Computed values

| Compound | Symmetry | Case | Theory | Remark | Result | experimental value |
|---|---|---|---|---|---|---|
| CdHg3Zn4S8 | P3m1 | - | Stillinger-Weber (force field) | - | wavenumber of the lowest-lying optical phonon at the Brillouin zone centre (negative if imaginary) 24.00 cm⁻¹ | - |
| AsCa2Ni3 | #166 | - | WC | - | density of states N(E) averaged over approximately EF ± 0.2 eV 0.576 states/eV per atom | - |
| AlB2-type manganese diboride | - | - | HSE06 | not the ground state; doubtful: it relaxed to a cell whose proportions differ from the given one's by over 8% | volume per atom 8.9 Å3/atom | volume = 7.93 Å³/atom (diffraction) |
| Ca6Tl2O | Fm-3m | - | AM05 | - | density of states N(E) averaged over approximately EF ± 0.2 eV 1.056 states/eV per atom | - |
| Ga4Ru2TaTi | #99 | - | LAK | doubtful: it includes the strain energy of another functional's geometry | E_form -0.27 eV atom⁻¹ | - |
| Fe2MnSi3 | #65 | in the MnFe2Ge3 lattice | r2SCAN | - | density of states N(E) averaged over approximately EF ± 0.2 eV 0.464 states/eV per atom; spin polarization around the Fermi energy 21.27 %; modulus of rigidity (Hill average) 69.75 GPa; Hill-averaged Young's modulus 162.1 GPa; largest local spin magnetic moment μ_spin 2.719 μB; Poisson's ratio from the Hill-averaged bulk and shear moduli 0.162 | - |
| Ag2F14Hf2Zn | #12 | - | r2SCAN | - | theoretical bandgap 0.37 eV | - |
| PtAgCuAl | Pmmm | - | r2SCAN | doubtful | lattice constant a 3.553 angstrom | - |
| GaHf3MnSb2Zr2 | #38 | spin polarisation off | HSE03 | - | theoretical bandgap 0.00 eV | - |
| Cd3STe4Zn2 | #160 | - | HISS | - | theoretical bandgap 1.32 eV | - |
| C18H10Cl2O2Se2 | #2 | at a pressure of 2 GPa | r2SCAN+D3(BJ) | - | volume per atom 10.2 Å3/atom | - |
| Au4Co3IrTe8 | R-3m | - | r2SCAN+rVV10 | - | E_form -0.06 eV atom⁻¹ | - |
| inverse Heusler CoFe2Si | - | - | PBEsol | - | lattice constant a 5.532 angstrom; crystallographic density Dx 7.795 g/cm^3; mean nearest-neighbor separation 2.396 angstrom; minimum distance from Co to its nearest neighbors 2.396 angstrom; largest Co–ligand distance in the first coordination shell 2.396 angstrom | a = 5.64 Å (polycrystal, 295 K, powder X-ray diffraction) |
| LaPdAl | P-6m2 | - | r2SCAN | - | volume per atom 23.7 Å3/atom | - |
| In3HfRh8 | P3m1 | - | HSE06 | - | volume per atom 16.1 Å3/atom | - |
| elemental sulfur | #154 | (11-20) in-plane biaxial strain of +4.5% | HSE06+D3 | - | theoretical bandgap 2.88 eV | unstrained S (Fddd): band gap = 2.5 eV |